{"formula": "Al4SiO8", "sg": "C2/m", "xc": "Boltzmann equation in r2SCAN+rVV10", "Wigner coherence term as a fraction of the total lattice thermal conductivity at 300 K (r2SCAN, Boltzmann transport) [%]": 1.98, "lattice thermal conductivity anisotropy ratio κ_max/κ_min at 300 K (BTE, r2SCAN)": 2.41, "minimum principal component of κph(300 K) from the BTE at the r²SCAN level [W/m-K]": 17.78, "average phonon broadening relative to mode frequency at 300 K from the BTE with the r2SCAN functional [%]": 0.98, "r2SCAN BTE lattice thermal conductivity at 300 K, averaged over x, y and z [W/m-K]": 28.89, "average lattice thermal conductivity at 300 K for a grain size of 20 nm (r2SCAN+rVV10) [W/m-K]": 10.09}
{"formula": "Na3LiWO5", "sg": "P-1", "xc": "Boltzmann equation in r2SCAN", "Wigner coherence term as a fraction of the total lattice thermal conductivity at 300 K (r2SCAN, Boltzmann transport) [%]": 18.26, "κph anisotropy (most conductive over least conductive direction) at T = 300 K in r2SCAN": 1.48, "κ_lat along the lowest-conductivity axis (T = 300 K, r²SCAN) [W/m-K]": 2.01, "mean relative phonon linewidth at 300 K (r2SCAN) [%]": 3.6, "r2SCAN BTE lattice thermal conductivity at 300 K, averaged over x, y and z [W/m-K]": 2.54}
{"formula": "rock-salt CaO", "sg": "Fm-3m", "xc": "Boltzmann equation in r2SCAN", "Wigner coherence term as a fraction of the total lattice thermal conductivity at 300 K (r2SCAN, Boltzmann transport) [%]": 0.53, "lattice thermal conductivity anisotropy ratio κ_max/κ_min at 300 K (BTE, r2SCAN)": 1.00, "κ_lat along the lowest-conductivity axis (T = 300 K, r²SCAN) [W/m-K]": 28.2, "average phonon broadening relative to mode frequency at 300 K from the BTE with the r2SCAN functional [%]": 1.51, "r2SCAN BTE lattice thermal conductivity at 300 K, averaged over x, y and z [W/m-K]": 28.25, "experimental value": "thermal conductivity 30 W/(m K) (300 K)"}
{"formula": "MgBe2Te3", "sg": "Cc", "xc": "Boltzmann equation in r2SCAN+rVV10", "Wigner coherence term as a fraction of the total lattice thermal conductivity at 300 K (r2SCAN, Boltzmann transport) [%]": 0.72, "lattice thermal conductivity anisotropy ratio κ_max/κ_min at 300 K (BTE, r2SCAN)": 1.09, "minimum over directions of the lattice thermal conductivity (LTC) at 300 K using r²SCAN with a dispersion correction [W/m-K]": 14.7, "average phonon broadening relative to mode frequency at 300 K from the BTE with the r2SCAN functional [%]": 0.53, "r2SCAN BTE lattice thermal conductivity at 300 K, averaged over x, y and z [W/m-K]": 15.46}